Computed values

When PbSi4C5 in No. 160 is calculated with PBE+D3, the computed bandgap energy is 0.24 eV.

We ran PBE+D3 on LaSH in No. 129 and found that its K_0 is 76 GPa.

Measurements on BN (hexagonal layered, P63/mmc) find a smallest direct gap of 6.36 eV (film, 300 K, photocurrent excitation spectroscopy). We ran GFN1-xTB (tight binding) on h-BN in P63/mmc (+1% uniaxial strain along [11-20]) and found that its computed direct gap E_g,dir is 3.321 eV.

We ran PBE0@PBE on GaAl7N8 in No. 8 and found that its computed bandgap energy is 5.83 eV.